First-principles data

r²SCAN+U predicts that Ti3SnO8 [Cmmm] has a volume of 11 Å³ per atom.
r²SCAN+rVV10 predicts that Ru<sub>4</sub>PoTe<sub>7</sub> [R3] has a volume of 22 Å³ per atom.
r2SCAN predicts that orthorhombic NaTaO3 [Pnma] has a volume of 12 Å³ per atom. Experimentally, NaTaO3 (Pnma) has a volume of 12.54 Å³/atom (diffraction).
r²SCAN+rVV10 predicts that Ca<sub>2</sub>Zn<sub>2</sub>As<sub>2</sub>S [R-3m] has a volume of 21 Å³ per atom.
r²SCAN+rVV10 gives BiNiSe [Pmn2<sub>1</sub>] a volume of 20 Å³ per atom.
r²SCAN+rVV10 predicts that In<sub>3</sub>GaTe<sub>4</sub> [P31m] has a volume of 34 Å³ per atom.
r2SCAN gives Ni<sub>4</sub>Cu<sub>4</sub>GaAl<sub>7</sub> [P4/mmm] a volume of 12 Å³ per atom.
r2SCAN gives Sc<sub>4</sub>Hf<sub>3</sub>TaN<sub>8</sub> [R-3m] a volume of 11 Å³ per atom.
r2SCAN predicts that MgMo<sub>3</sub>Se<sub>4</sub> [P1] has a volume of 20 Å³ per atom.
r2SCAN gives Cs<sub>2</sub>Mg<sub>8</sub>SbAs<sub>5</sub> [P4/mmm] a volume of 28 Å³ per atom.
HSEsol predicts that AgMgInS3 [Cc] has a volume of 23 Å³ per atom.
r2SCAN gives Th<sub>4</sub>TiN<sub>5</sub> [Immm] a volume of 16 Å³ per atom.
HSE06 gives RbLiO [Pnma] a volume of 18 Å³ per atom. Experimentally, it has a volume of 17.11 Å³/atom (diffraction).
HSE06 predicts that Mg3B2N4 [Ccce] has a volume of 15 Å³ per atom.
r2SCAN gives Pb<sub>2</sub>GeO<sub>6</sub> [P321] a volume of 12 Å³ per atom.
r2SCAN predicts that SnTaN<sub>2</sub> [P6<sub>3</sub>/mmc] has a volume of 14 Å³ per atom.
r2SCAN predicts that LiCaLuMg3N4 [P21/m] has a volume of 12 Å³ per atom.
r2SCAN predicts that ScCoC [P42/mmc] has a volume of 13 Å³ per atom.
r²SCAN+rVV10 gives Pb<sub>2</sub>Bi<sub>2</sub>Cu<sub>2</sub>O<sub>4</sub>TeSe [P4/nmm] a volume of 19 Å³ per atom.
r2SCAN predicts that Ti4Pd20AgAu11In4 [P2/m] has a volume of 16 Å³ per atom.
r²SCAN+rVV10 predicts that ThPtSn [F-43m] has a volume of 26 Å³ per atom.
r²SCAN+U predicts that Cu2Mg5NiO8 [P4/mmm] has a volume of 9 Å³ per atom.
r2SCAN gives Ba<sub>5</sub>Ru<sub>2</sub>O<sub>10</sub> [P6<sub>3</sub>/mmc] a volume of 16 Å³ per atom. Experiment gives it a volume of 16.32 Å³/atom (293 K, diffraction).
r²SCANh gives Mg<sub>16</sub>ReAs<sub>7</sub>N<sub>24</sub> [Pm] a volume of 12 Å³ per atom.